WSe2 (P-6m2); HSE06; calculated Eg 1.89 eV [measured: WSe2 (P-6m2): optical gap 1.74 eV (film, 1 layer, 0 K, photoluminescence of the neutral exciton)]
RbEr(SO4)2 (R32); r²SCAN; crystallographic density Dx 4.00 g/cc; energy above the convex hull of competing phases 31 meV/atom
KRaCl3 (Cmcm); r²SCAN+rVV10; net spin moment 0.00 μB per atom
SrCaSi (Pnma); r²SCAN; calculated Eg 0.69 eV
AgBr (Pm-3m); HSE06; net spin moment 0.00 μB per atom
KMgP (P4/nmm); r²SCAN+rVV10; atomic volume 24.6 Å³ per atom
UFeB2 (Pnma); r²SCAN; crystallographic density Dx 11.73 g/cc; energy above the convex hull of competing phases 151 meV/atom; cohesive energy per atom 5.92 eV/atom; N(EF) 0.79 per eV per atom
NaB2F7 (P21), no spin; PBE; crystallographic density Dx 2.03 g/cc; cohesive energy per atom 5.06 eV/atom
BaFeO3 (P63/mmc); r²SCAN+U; E_form -2.18 eV/atom
BaPdF6 (R-3m), gap: HSE06, wavelength: 589, thickness: 500; an independent-particle absorption spectrum (r²SCAN+rVV10, shifted to HSE06's gap); calculated absorption onset offset E_onset − Eg 0.28 eV; difference in optical absorption threshold between polarizations 0.02 eV; α(589 nm) 0.00 per μm; photovoltaic efficiency limit for an absorber thickness of 500 nm 0.0 %; Abbe number 33.3
Ta2Cr3Fe (R-3m); PBEsol; crystallographic density Dx 12.06 g/cc; N(EF) 1.41 per eV per atom
NiO(OH) (Cmc21); r²SCAN; calculated minimum direct band gap 0.57 eV
NaSbO2 (C2/c); r²SCAN+rVV10; net spin moment 0.00 μB per atom
BiB3O6 (C2); an optimally tuned hybrid with spin-orbit coupling; calculated Eg 5.83 eV [measured: band gap 4.55 eV (single crystal)]
Zn2(OH)4·5H2O (P1); r²SCAN+rVV10; atomic volume 8.0 Å³ per atom
LiBaP7 (R3m); r²SCAN; r2SCAN-calculated ε_inf 5.38
HfTi2H4 (Fd-3m); r²SCAN; calculated Eg 0.00 eV
Sr2CoRuO6 (Cmc21), transition: Néel; r²SCAN+U fit to orders; T_N^MF (total-energy mapping) 107 K; Curie–Weiss temperature ΘCW from exchange parameters fitted to magnetic orderings 5 K
LiScS2 (I41/amd); an optimally tuned hybrid (PBE-based); calculated difference between the minimum direct gap and the fundamental gap with the optimally tuned hybrid functional 0.00 eV; tuned short-range exact-exchange mixing parameter 30.1 %; position variance ⟨r²⟩ − ⟨r⟩² of the tuning Wannier function 2.12 Å²
NaCu2O2(SO4)2 (C2/m); r²SCAN; atomic volume 11.8 Å³ per atom
Li2CoW2O8 (P-1); r²SCAN+U; min(donor d weight at VB edge, acceptor d weight at CB edge) 45 %
InSeCl (P3m1); r²SCAN+rVV10; calculated Eg 2.04 eV
Na6PdI8 (Fm-3m); a learned potential, at 300 K with vibrations, on a structure that the potential relaxed and DFT didn't; vibrationally corrected equilibrium volume at 300 K (machine learning interatomic potential) 34.70 Å³ per atom
Li3Y2Ni2Sb3 (P3m1); r²SCAN; crystallographic density Dx 5.67 g/cc; energy above the convex hull of competing phases 88 meV/atom; cohesive energy per atom 3.79 eV/atom; N(EF) 0.09 per eV per atom
LiMn2GaO6 (R3); r²SCAN+U; E_form -2.03 eV/atom
clinohedrite (CaZnSiO4·H2O); r²SCAN+rVV10; net spin moment 0.00 μB per atom
Na2GeO3 (C2/m); r²SCAN; crystallographic density Dx 4.43 g/cc; energy above the convex hull of competing phases 66 meV/atom; cohesive energy per atom 4.31 eV/atom [measured: Na2GeO3 (orthorhombic, Cmc21): density 3.31 g/cm³]
CaHfO3 (R3c); r²SCANh; net spin moment 0.00 μB per atom
Ta2Si (I4/mcm); r²SCAN; shear modulus 123.9 GPa; Young's modulus (Y) 315 GPa
CaBr2 (C2/c); r²SCAN, of the electrons alone; refraction index 1.678; refractive index anisotropy (Δn) 0.058
AlBO3 (C2/c); r²SCAN; bulk elastic modulus 266 GPa [measured: AlBO3 (R-3c): bulk modulus 207.2 GPa (synchrotron powder XRD in a diamond anvil cell at room temperature)]
AgAuF9 (Cm); PBE; net spin moment 0.09 μB per atom